DFT results

GGA-PBEsol gives ordered CsK0.5Rb0.5Se0.25S0.75 (Fmm2) a polycrystalline shear modulus in the Voigt-Reuss-Hill approximation of 5.81 GPa, a Young's modulus (Voigt–Reuss–Hill average) of 15.57 GPa, a highest Γ-point phonon frequency of the simulation cell of 167.1 1/cm, an alloy formation enthalpy from the P-4m2 parent compounds Cs2KRbS2 and Cs2KRbSe2 of 1.679 meV/atom, a Poisson's ratio (Voigt–Reuss–Hill average) of 0.341 and a polycrystalline P-wave velocity of 2.713 km s⁻¹.
r²SCAN predicts that K2CdBr4 (C2/m) (remark: doubtful) has a directional harmonic mean hole mass ⟨1/m_h*⟩⁻¹ of 1.187 m_0.
LDA gives ordered Ta0.5Nb0.5W (F-43m) (remark: doubtful) an avg. Fermi velocity v_F of 7.517 10⁵ m/s.
HSE06+D3(BJ) predicts that Pt3Se4Te2 (P3m1) (under 1 GPa) has a calculated VBM–CBM gap of 0.00 eV.
HSE06+D3 predicts that SO2 (P1) (under 1 GPa) has a calculated minimum direct band gap of 4.774 eV.
GGA-PBEsol gives LaMn2GeSi (I4mm) a density of states N(E) averaged over approximately E_F ± 0.2 eV of 0.632 states/eV per atom, a degree of spin polarisation around E_F of -9.92 % and a maximum local spin moment of 1.806 μB.
vdW-DF3-opt2 predicts that Sn2TiS2Se4 (P3m1) has a calculated VBM–CBM gap of 0.18 eV.
LDA gives LiAu2BiCl6 (R-3) (remark: doubtful: it includes the strain energy of another functional's geometry) an enthalpy of formation of -0.84 eV per atom.
GGA-PBEsol gives ordered In0.2Al0.8P0.6As0.4 (R3m) an atomic volume of 22.3 A^3/atom.
r²SCAN+rVV10 gives ZrSnSe4 (C2/m) a density of states N(E) averaged over approximately E_F ± 0.2 eV of 0.173 states/eV per atom.
SOGGA11 gives D022 VPt3 (I4/mmm) (-0.75% uniaxial strain along [110]) an atomic volume of 14.7 A^3/atom. In experiments on unstrained VPt3 (I4/mmm), the volume is 14.36 Å³/atom (diffraction).
r²SCAN predicts that shcherbinaite (V2O5) (+1.5% axial strain in the [010] direction) (remark: without LO-TO splitting) has a maximum zone-center phonon frequency (no LO-TO splitting) of 1046 1/cm. Measurements on unstrained V2O5 (Pmmn) find a highest zone-centre phonon of 992 cm⁻¹ (Raman spectroscopy).